When the (11-20) surface of ZnHfN2 (P3m1) (9.7 Å film) is calculated with HSE06, the theoretical Eg (direct) is 3.117 eV.
When the LaAgSeTe(11-20) surface (R-3m, No. 166) (11.8 Å thick layer) is calculated with LDA, the theoretical Eg (direct) is 1.453 eV.
We ran HSE06 on the CaHfO3(10-11) surface (R-3, No. 148) (9.1 Å thick layer) and found that its theoretical Eg (direct) is 4.902 eV.
We ran HSE06+D3 on a 2D sheet of Hf3TiSe8 (R-3m, No. 166) (1 monolayer) and found that its theoretical Eg (direct) is 0.891 eV.
When the ScAlO3(010) surface (P21/m, No. 11) (9.7 Å thick layer) is calculated with HSE12s, the theoretical Eg (direct) is 5.266 eV.
In experiments on MgSnN2 (alloy, Fm-3m), the band gap is 2.3 eV. When MgSnN2 (I-42d, No. 122) is calculated with HSE06, the theoretical Eg (direct) is 2.252 eV.
We ran TASK on YScInN3 (P4/nmm, No. 129) and found that its theoretical Eg (direct) is 1.406 eV.
We ran HSE06 on LiVSe2 (R3m) and found that its theoretical Eg (direct) is 0.877 eV.
When a 2D sheet of Sb4STe5 (C2/m, No. 12) (2-layer) is calculated with N12-SX, the theoretical Eg (direct) is 0.746 eV.
When FrK2H3 (P-3m1) is calculated with mTASK, the theoretical Eg (direct) is 6.203 eV.
We ran PBEsol on BaCdS2 (Pnma) and found that its theoretical Eg (direct) is 1.631 eV.
We ran HSE12 on the Al3BNP3(010) surface (Cm, No. 8) (7.0 Å thick layer) and found that its theoretical Eg (direct) is 2.226 eV.